DFT results

1. KLaBiFeO$_6$ [No. 4]: r²SCAN+U volume 13.3 A^3/atom
2. cobalt osmium sulfide CoOsS$_4$ [No. 14]: r2SCAN meta-GGA magnetic moment per atom 0.17 μB/atom
3. BaCu5CdP2 [P4/mmm]: r2SCAN meta-GGA magnetic moment per atom 0.00 μB/atom
4. MnNH [No. 129]: r²SCAN+rVV10 volume 9.9 A^3/atom
5. NbSeBr [R3m]: HSE06 hybrid DFT calculated E$_{gap}$ 1.16 eV
6. Cl2Cs2I4Pd [I4/mmm]: HSE06 hybrid DFT calculated E$_{gap}$ 0.47 eV
7. P$_4$S$_3$Br$_2$ [No. 160]: r²SCAN+D4 theoretical density 2.26 g/cm³, E$_{compound}$ − E$_{competing}$ phases 82 meV per atom
8. Ca$_2$SeI$_2$ [No. 166]: r²SCAN+rVV10 theoretical density 4.06 g/cm³, E$_{compound}$ − E$_{competing}$ phases 14 meV per atom, cohesive energy 4.04 eV atom⁻¹
9. V4NiZnB4 [Pmm2]: r2SCAN meta-GGA E$_{form}$ -0.68 eV atom⁻¹
10. C54 titanium disilicide: DFT (PBE) volume 14.2 A^3/atom; vs lab value: volume 14.14 Å³/atom (diffraction)
11. strontium calcium europium oxide SrCaEuO$_3$ [No. 15]: r2SCAN meta-GGA volume 15.8 A^3/atom
12. PNH$_3$Br$_3$ [No. 8]: r²SCAN+D3 E$_{form}$ -0.41 eV atom⁻¹